Calculated properties

| formula | space group | case | theory | remark | result | measured |
|---|---|---|---|---|---|---|
| molybdenum titanium nitride Mo2TiN3 | P2/m, monoclinic | - | GGA-PBEsol | - | formation energy -1.1 eV/atom | - |
| lanthanum yttrium aluminum oxide LaYAl2O6 | R32, rhombohedral | - | SevenNet-0 (machine-learned potential) | - | volume 11 Å³/atom | - |
| LiBeP | P4/nmm | +1.5% biaxial strain in the (001) plane, other dimensions held | HSE | - | theoretical band gap 1.8 eV | - |
| LuAgNF | R3m | - | PBE+D3(BJ) | doubtful | hole mass (harmonic mean over directions) 3.382 m_e | - |
| lead aluminum zirconium oxide PbAl2ZrO6 | I-42m, tetragonal | - | MACE-MPA-0+D3(BJ) (machine-learned potential) | - | formation energy -2.8 eV/atom | - |
| CaC2-type yttrium dicarbide | - | biaxially strained by +3% in the (100) plane | rSCAN | - | density of states within about 0.2 eV of the Fermi level 0.266 states/eV per atom; mean Fermi velocity 8.913 10⁵ m/s | - |
| ordered Sn0.5Ge0.5S0.25Se0.75 | Pm, monoclinic | at 1 gigapascals | PBEsol0 | - | theoretical smallest direct gap 1.930 eV | - |
| intermetallic Nb6PtPd | P4/mmm, tetragonal | +1% (110) biaxial strain, out-of-plane dimension fixed | PET-OMAD-S (machine-learned potential) | - | energy relative to the unstrained cell 4.148 meV/atom; mean in-plane stress, positive in tension 3.881 GPa | - |
| Pt4GeSi3 | Pm | - | GGA-PBEsol | - | lattice constant a 5.628 Å; lattice constant b 3.623 Å; lattice constant c 5.971 Å; density 12.78 g/cm³; mean distance to the nearest neighbour 2.431 Å; β of the conventional cell 90.17 ° | - |
| WSSe | R3m, rhombohedral | - | PBE+D3(BJ) | - | volume 18 Å³/atom | - |
| hexagonal yttrium oxide | P-3m1, trigonal | - | GGA-PBE | - | elastic constant C33 171.2 GPa; elastic constant C44 77.21 GPa | - |
| platinum nickel germanide PtNiGe2 | Pmn21, orthorhombic | - | GGA-PBEsol | - | density of states within about 0.2 eV of the Fermi level 0.297 states/eV per atom | - |
| GaBN2 | P3m1, trigonal | - | PET-OMat-S (machine-learned potential) | without LO-TO splitting | highest zone-center phonon frequency 1033 cm-1 | - |
| calcium cadmium antimonide CaCd2Sb2 | P-3m1, trigonal | - | GGA-PBE | - | formation energy -0.5 eV/atom | - |
| molybdenum tin sulfide Mo3SnS8 | Pmm2, orthorhombic | +2.4% (010) biaxial strain, out-of-plane dimension fixed | PBE+D3(BJ) | doubtful: the average over energy may be far from the value at the Fermi level itself, and can even change the other way | density of states within about 0.4 eV of the Fermi level 0.223 states/eV per atom | - |
| AgCu3OS | R3m, rhombohedral | - | MACE-MPA-0 (machine-learned potential) | doubtful: it relaxed to a cell whose proportions differ from the given one's by over 8% | lowest optical phonon at the zone centre (negative if imaginary) 31.49 cm⁻¹ | - |
| tungsten rhenium oxide WReO6 | P4/mbm, tetragonal | - | PW91 | - | density of states within about 0.4 eV of the Fermi level 0.161 states/eV per atom | - |
| tantalum molybdenum telluride TaMoTe4 | P-6m2, hexagonal | - | rev-vdW-DF2 | - | density 8.357 g/cm³; mean distance to the nearest neighbour 2.768 Å; lattice constant a 3.606 Å; lattice constant c 13.89 Å; mean distance from the Ta site to its 6 nearest neighbours 2.791 Å | - |
| zirconium oxide Zr3O | P6322, hexagonal | uniaxial [11-20] strain of -1% | GGA-PBEsol | - | lattice constant c 5.171 Å; density 6.921 g/cm³; mean distance to the nearest neighbour 2.243 Å; shortest distance from Zr to its first shell of neighbours 2.239 Å; longest distance from Zr to its first shell of neighbours 2.256 Å; mean transverse strain 0.349 % | Zr3O (P6322): a = 5.617, c = 5.185 Å (powder, doped, neutron diffraction) |
| thulium nickel aluminum silicide Tm2NiAl6Si4 | R-3m, rhombohedral | - | GGA-PBE | - | formation energy -0.4 eV/atom | - |
| hafnium tungsten oxide HfWO4 | Pc, monoclinic | shear strain of +4.5% between the [001] and [010] directions | r²SCAN | - | theoretical band gap 0.0 eV | - |
| cesium lithium indium chloride Cs2LiInCl6 | P4/mmm, tetragonal | biaxially strained by +0.8% in the (001) plane | GGA-PBEsol | doubtful: the differences between the cells may be largely numerical noise or rounding | mean electron effective mass 0.61 m_e | - |
| ordered PtGe0.5Si0.5 | Pmma, orthorhombic | - | PET-OMat-S (machine-learned potential) | - | formation energy -0.5 eV/atom | - |
| wurtzite cadmium sulfide | - | biaxially strained by +1% in the (0001) plane | Stillinger-Weber (force field) | - | energy relative to the unstrained cell 2.118 meV/atom; mean in-plane stress, positive in tension 1.344 GPa | - |